r2SCAN+D3(BJ) run on lithium indium oxide in P4/nmm, (001) in-plane biaxial strain of +1.5% finished: calculated smallest valence-to-conduction band gap at the same k-point = 1.730 eV
DFT-PBE run on B6N5P in R3, -3.6% biaxial strain in the (0001) plane finished: calculated smallest valence-to-conduction band gap at the same k-point = 3.442 eV
WC run on cotunnite-type lead(II) bromide finished: calculated smallest valence-to-conduction band gap at the same k-point = 3.156 eV; vs observed: band gap 4.1 eV (8 K, two-photon excitation spectroscopy)
PBE0 run on TiSn3S2Se6 in P3m1 finished: calculated smallest valence-to-conduction band gap at the same k-point = 1.758 eV